monoclinic Zn3In3As2PTe3 (Cm, monoclinic) was studied in HSE06, where its mean atomic volume equals 28.3 Å³ per atom.
CaMgSeS (Amm2) was studied in r²SCANh, where its theoretical E_g equals 3.77 eV.
tetragonal TiVCN (P4mm, tetragonal) was studied in HSE06, where its mean atomic volume equals 9.1 Å³ per atom.
Within PET-OMat-S (machine-learned potential), cubic AgSnBi (F-43m, cubic) (remark: without LO-TO splitting) is found to have an ω_max(Γ) of 104 cm-1.
Within HSE06, orthorhombic ordered Mg0.4Cd0.6S0.8Se0.2 (Imm2, orthorhombic) (-0.75% biaxial strain in the (001) plane) is found to have a theoretical direct gap E_g,dir of 2.641 eV.
monoclinic VMoGe4 (C2/m, monoclinic) was studied in r²SCAN, where its a equals 8.827 Å, its b equals 3.292 Å, its lattice parameter c equals 6.570 Å, its crystallographic density D_x equals 8.197 g/cc, its mean nearest-neighbour distance equals 2.654 Å and its angle β between the conventional lattice vectors a and c equals 111.8 °.
Within PET-OMAD-S (machine-learned potential), trigonal GeSi5 (P3m1, trigonal) (-2.25% biaxial strain in the (0001) plane) is found to have an elastic strain energy of 12.45 meV/atom and a ⟨σ_∥⟩ (tension positive) of -4.461 GPa.
Within PBEsol, tetragonal SrPt2In2 (I4/mmm, tetragonal) is found to have a basal-plane ρλ of 10.49 10⁻¹⁶ Ω m², a c-axis resistivity–mean free path product of 14.36 10⁻¹⁶ Ω m², a ν_VRH of 0.391, a longitudinal wave speed c_L in a polycrystal of 3.430 km/s, a transverse sound velocity v_t of the polycrystalline aggregate of 1.453 km/s and a Debye temperature from elastic constants of 172.9 K.
Within PBEsol, Y2In2S (R-3m) (+2% biaxial strain in the (0001) plane) is found to have an average DOS within approximately ±0.2 eV of the Fermi level of 0.630 states/eV per atom, an elastic strain energy of 5.292 meV/atom and a ⟨σ_∥⟩ (tension positive) of 1.604 GPa.
CaZn3O4 (Pm-3m) was studied in rigid-ion Morse (force field), where its Debye temperature from elastic constants equals 588.3 K.
Within r²SCAN, RuPdAlGa (Pmmm) is found to have an electrical resistivity at 300 K of 7.2 μΩ·cm.
Within PBEsol, monoclinic ordered CsSn0.5Ge0.5FBr2 (Pm, monoclinic) is found to have an enthalpy of formation of -1.70 eV atom⁻¹.
Zn4SSe3 (P-4m2) was studied in LDA (remark: doubtful: it includes the strain energy of another functional's geometry), where its enthalpy of formation equals -0.71 eV atom⁻¹.
Within PBEsol, tetragonal TiHfSb (I4mm, tetragonal) (on the lattice of TiNbSb) is found to have an average DOS within approximately ±0.2 eV of the Fermi level of 0.923 states/eV per atom, an average band velocity magnitude at E_F of 2.652 10⁵ m/s, an intraband plasma frequency ω_p (isotropic average) of 3.449 eV, a free-carrier plasma energy in the ab plane of 2.945 eV, a Drude plasma energy ħω_p along the c axis of 4.282 eV and a ⟨ρλ⟩ (orientational average) of 12.75 10⁻¹⁶ Ω m².
Within LAK, α-nickel(II) sulfide (P6_3/mmc, hexagonal) (remark: doubtful: it includes the strain energy of another functional's geometry) is found to have an enthalpy of formation of -0.29 eV atom⁻¹. As measured, it has a formation enthalpy of -92.8 kJ/mol, or -0.481 eV/atom (NiAs type, 298 K).
WZ gallium arsenide (+3% biaxial strain in the (11-20) plane) was studied in LDA, where its mean atomic volume equals 23.0 Å³ per atom. In experiments on unstrained GaAs (F-43m), the volume is 22.59 Å³/atom (diffraction).